With DFT (PBEsol), we obtain for Cu$_{2}$CdSiS$_{2}$Se$_{2}$ [C2] (+1.5% [100]/[010] shear strain) a conduction-band effective mass of 0.11 m_0.
With MGGAC, we obtain for PtZn$_{2}$Ge [P6$_{3}$/mmc] (biaxially strained by +1.5% in the (0001) plane) a mean density of states in a window of roughly ±0.2 eV centred on E$_{F}$ of 0.169 states/eV per atom.
With DFT (PBEsol), we obtain for Fe$_{5}$Si [P$\bar{6}$2m] (same cell size and shape as Ni$_{5}$Si) a mean density of states in a window of roughly ±0.2 eV centred on E$_{F}$ of 1.158 states/eV per atom, a spin polarisation in the vicinity of the Fermi level of 21.07 % and a largest single-site spin moment (m$_{max}$) of 0.977 Bohr magnetons.
Calculations on IrAsTe [Pca2$_{1}$] (uniaxial [010] strain of -0.75%) with r²SCANh yield a theoretical E$_{g}$ of 1.5 eV.
With DFT (r2SCAN), we obtain for rhombohedral Ba$_{2}$BiTaO$_{6}$ (at a pressure of 6 GPa) an energy at which optical absorption first reaches 10 per micrometre of 3.563 eV, an optical reflectivity at a wavelength of 589 nm of 16.73 %, a refractive index at 589 nm of 2.384, an Im(ñ) at 589 nm of 0.000, a refractive index at 193 nm of 2.145 and an Im(ñ) at 193 nm of 1.585.
With PET-OMAD-S (machine-learned potential), we obtain for Pt$_{5}$InGe [P4/mmm] a polycrystalline shear modulus in the Voigt-Reuss-Hill approximation of 67.17 GPa, a Hill Young's modulus E$_{H}$ of 181.5 GPa, a second-order elastic constant C$_{11}$ of 270.5 GPa, a second-order elastic constant C$_{12}$ of 178.7 GPa, a second-order elastic constant C$_{13}$ of 165.6 GPa and a second-order elastic constant C$_{33}$ of 268.5 GPa.
With r²SCAN+D3(BJ), we obtain for SiCl$_{2}$F$_{3}$I [Cmce] (at a pressure of 2 GPa) a hole eff. mass (directional harmonic avg.) of 1.142 m_0.
Calculations on Tl$_{2}$PBi [I$\bar{4}$2d] with DFT (r2SCAN) yield an E$_{form}$ of 0.2 eV atom⁻¹.
Calculations on La$_{2}$RhPdB$_{2}$N$_{2}$ [P$\bar{4}$m2] with DFT (PBEsol) (remark: doubtful: it relaxed to a cell whose proportions differ from the given one's by over 8%) yield an average volume per atom of 14 Å3/atom.
With PET-OMat-S (machine-learned potential), we obtain for TiWO$_{5}$ [Cm] an average volume per atom of 14 Å3/atom.
With MACE-MPA-0 (machine-learned potential), we obtain for gamma-MnO$_{2}$ [C2/m] (remark: not the ground state) a polycrystalline shear modulus in the Voigt-Reuss-Hill approximation of 62.00 GPa, a Hill Young's modulus E$_{H}$ of 158.4 GPa, a polycrystalline Poisson's ratio ν (Hill average) of 0.277, a v$_{L}$ (polycrystal) of 6.599 km s⁻¹, a transverse elastic wave velocity in the polycrystal of 3.663 km s⁻¹ and a θ$_{D}$ from the mean sound velocity of 556.2 K.
Calculations on Bi$_{2}$Si$_{2}$O$_{7}$ [C2/m] (biaxially strained by -0.5% in the (001) plane) with G0W0+BSE yield a BSE refractive index at 589 nm of 2.064.
Calculations on Ni$_{3}$Cu$_{2}$ [R$\bar{3}$m] with MACE-MPA-0 (machine-learned potential) yield an average volume per atom of 11 Å3/atom.
With B3PW91, we obtain for Ge$_{3}$Cl$_{2}$Br$_{4}$ [P$\bar{3}$m1] ((0001) in-plane biaxial strain of +3.6%, no out-of-plane cell relaxation) a theoretical E$_{g}$ of 3.4 eV.
Calculations on Al7Sb5As2 [R3m] (+2% biaxial strain in the (0001) plane) with DFT (r2SCAN) yield a hole eff. mass (directional harmonic avg.) of 0.249 m_0, an energy difference ΔE with respect to the unstrained lattice of 8.720 meV atom⁻¹ and a mean in-plane normal stress in the tension-positive convention of 2.458 GPa.
Calculations on C$_{18}$H$_{16}$Cl$_{2}$N$_{4}$O$_{2}$Te$_{2}$ [P$\bar{1}$] with rVV10 yield a lowest optical phonon frequency at Γ (imaginary shown as negative) of 45.65 cm-1.
Calculations on Y$_{4}$AlSiNO$_{8}$ [P2$_{1}$/c] with MACE-MPA-0 (machine-learned potential) yield an E$_{form}$ of -3.3 eV atom⁻¹.
With DFT (r2SCAN), we obtain for Lu$_{3}$ScGe$_{4}$ [Cm] (biaxially strained by -1% in the (010) plane) a lattice parameter a of 8.156 angstrom, a cell length b of 7.734 angstrom, a lattice parameter c of 5.517 angstrom, a ρ of 8.836 g/cc, an average nearest-neighbour interatomic distance of 2.727 angstrom and a smallest first-neighbour distance of germanium of 2.638 angstrom.
Experimentally, SrS (NaCl type, Fm-3m) has a smallest direct gap of 4.83 eV (single crystal, 2 K, direct gap at X point). With SOGGA11-X, we obtain for SrS [Pm-3m] a theoretical E$_{g}$^dir of 4.581 eV.
In the lab, C8H16N2O8S2 (P-1) shows a = 5.254, b = 6.59, c = 10.342 Å (single crystal, 125 K, single-crystal X-ray diffraction, on the paper's own axes). Calculations on C8H16N2O8S2 [P-1] (at 6 GPa) with r²SCAN+D3(BJ) yield a lattice parameter a of 5.058 angstrom, a cell length b of 5.954 angstrom, a lattice parameter c of 9.569 angstrom, a ρ of 2.034 g/cc, an average nearest-neighbour interatomic distance of 1.139 angstrom and a smallest first-neighbour distance of nitrogen of 1.023 angstrom.
Calculations on SrHfSe3 [Amm2] (on the lattice of BaHfSe3) with TASK yield a median of the optical transition energies of 4.514 eV.
With r²SCAN-L, we obtain for ReTe$_{2}$Cl$_{12}$ [P$\bar{1}$] (uniaxial [001] strain of +2.4%) a largest single-site spin moment (m$_{max}$) of 2.217 Bohr magnetons.
Calculations on Sr$_{2}$Zn$_{3}$Al [P$\bar{6}$m2] with PET-OMAD-S (machine-learned potential) yield an average volume per atom of 25 Å3/atom.
With PBEsol+DMFT, we obtain for V2MoO6 [P-31m] (+1.2% biaxial strain in the (0001) plane) a theoretical E$_{g}$ of 0.0 eV.
Calculations on NiAg [Pmma] (spins alternating (100) planes) with PBEsol+SOC yield a mean density of states in a window of roughly ±0.4 eV centred on E$_{F}$ of 1.689 states/eV per atom, a largest single-site spin moment (m$_{max}$) of 0.001 Bohr magnetons and an energy with respect to the ferromagnetically initialized state of 2.05 meV per Ni atom.
Calculations on Ca$_{3}$In$_{3}$Si$_{2}$TaO$_{14}$ [P321] with DFT (r2SCAN) yield a conduction-band effective mass of 0.52 m_0.
Calculations on MgZn$_{5}$SiO$_{8}$ [Immm] (same cell size and shape as Zn$_{5}$CdSiO$_{8}$) with hybrid DFT (HSE06) yield a theoretical E$_{g}$^dir of 3.129 eV and a median of the optical transition energies of 11.03 eV.
With PET-OMAD-S (machine-learned potential), we obtain for MgHg$_{3}$S$_{4}$ [C2/m] an average volume per atom of 21 Å3/atom.
Calculations on C6H14S5 [C2] (at 3 GPa) with HSE06+D3 yield a ρ of 1.668 g/cc, an average nearest-neighbour interatomic distance of 1.202 angstrom and a mean distance between the S site and its first-shell neighbors of 1.344 angstrom.
Calculations on La$_{3}$Fe$_{2}$Ge$_{2}$ [Immm] with DFT (PBEsol) yield an E$_{form}$ of -0.4 eV atom⁻¹.
With r²SCAN-L, we obtain for VCo$_{2}$Pt [P4/mmm] (remark: doubtful) a mean density of states in a window of roughly ±0.2 eV centred on E$_{F}$ of 0.613 states/eV per atom, a mean Fermi velocity ⟨v$_{F}$⟩ of 2.668 10⁵ m/s, a spin polarisation in the vicinity of the Fermi level of -80.00 % and a largest single-site spin moment (m$_{max}$) of 1.035 Bohr magnetons.
Calculations on Y$_{2}$CoPt$_{3}$Si$_{4}$ [P$\bar{4}$m2] with DFT (r2SCAN) yield a bulk modulus B$_{0}$ of 160 GPa.